{"formula": "rhombohedral NaLiGe2Cl6", "sg": "R3", "xc": "r2SCAN+rVV10", "volume per atom [A^3/atom]": 26.2}
{"formula": "rhombohedral Sr2Cu2Al", "sg": "R-3m", "xc": "r2SCAN+rVV10", "volume per atom [A^3/atom]": 28.7}
{"formula": "triclinic La6RuI10", "sg": "P-1", "xc": "r2SCAN+rVV10", "volume per atom [A^3/atom]": 41.6}
{"formula": "rhombohedral K6CuF12", "sg": "R-3", "xc": "r2SCAN meta-GGA", "volume per atom [A^3/atom]": 18.0}
{"formula": "tetragonal HfZr2Ru3", "sg": "P4/mmm", "xc": "r2SCAN meta-GGA", "volume per atom [A^3/atom]": 17.2}
{"formula": "BaZnIn2Sn", "sg": "I4mm", "xc": "r2SCAN meta-GGA", "volume per atom [A^3/atom]": 27.8}
{"formula": "tetragonal Zn2InGa2", "sg": "P4/mbm", "xc": "r2SCAN meta-GGA", "volume per atom [A^3/atom]": 18.4}
{"formula": "monoclinic Cs2ThCl8", "sg": "C2/m", "xc": "r2SCAN+rVV10", "volume per atom [A^3/atom]": 35.0}
{"formula": "LaCr3Ti4O12", "sg": "Im-3", "xc": "r2SCAN+U", "volume per atom [A^3/atom]": 10.7}
{"formula": "monoclinic Na3FeSe3", "sg": "P21/c", "xc": "r2SCAN meta-GGA", "volume per atom [A^3/atom]": 24.7, "expt.": "volume = 24.98 Å³/atom (diffraction)"}
{"formula": "Zr5Pb3Sn", "sg": "P63/mcm", "xc": "r2SCAN meta-GGA", "volume per atom [A^3/atom]": 23.1}
{"formula": "cubic Cu13MnGe3S16", "sg": "P-43n", "xc": "r2SCAN meta-GGA", "volume per atom [A^3/atom]": 17.6}
{"formula": "Pt5GaAs", "sg": "P4/mmm", "xc": "r2SCAN meta-GGA", "volume per atom [A^3/atom]": 15.7}
{"formula": "tetragonal Hf2MnAl", "sg": "P4/mmm", "xc": "r2SCAN meta-GGA", "volume per atom [A^3/atom]": 17.0}
{"formula": "tetragonal Sc4AlGe7", "sg": "I-4m2", "xc": "r2SCAN meta-GGA", "volume per atom [A^3/atom]": 18.3}
{"formula": "trigonal Y2Sc4Se9", "sg": "P-3c1", "xc": "r2SCAN+rVV10", "volume per atom [A^3/atom]": 25.5}
{"formula": "tetragonal MgZr2Co3", "sg": "P4/mmm", "xc": "r2SCAN meta-GGA", "volume per atom [A^3/atom]": 15.9}
{"formula": "monoclinic Pd6Pt3Ga", "sg": "P21/m", "xc": "r2SCAN meta-GGA", "volume per atom [A^3/atom]": 14.9}
{"formula": "tetragonal Hf12TiAl3", "sg": "P4/mmm", "xc": "r2SCAN meta-GGA", "volume per atom [A^3/atom]": 20.5}
{"formula": "orthorhombic Hf3GeAs2", "sg": "Immm", "xc": "r2SCAN meta-GGA", "volume per atom [A^3/atom]": 19.8}
{"formula": "monoclinic La6As5S", "sg": "C2/m", "xc": "r2SCAN+rVV10", "volume per atom [A^3/atom]": 28.7}
{"formula": "triclinic Sc4ZrIn2", "sg": "P-1", "xc": "r2SCAN meta-GGA", "volume per atom [A^3/atom]": 23.4}
{"formula": "B19 Ti2NiCu", "sg": "Pmm2", "xc": "r2SCAN meta-GGA", "volume per atom [A^3/atom]": 13.7}
{"formula": "hexagonal Y3RhGa3Si2", "sg": "P-62m", "xc": "r2SCAN meta-GGA", "volume per atom [A^3/atom]": 19.1}